formula & space group & theory & density [g/cm³] & mean distance to the nearest neighbour [Å] & lattice constant a [Å] & lattice constant c [Å] & mean distance from the Co site to its 4 nearest neighbours [Å] & experiment \\
\hline
ThCr2Si2-type SrCo2Si2 & I4/mmm & r²SCAN & 5.251 & 2.432 & 3.904 & 10.86 & 2.241 & a = 3.974 Å (powder X-ray diffraction) \\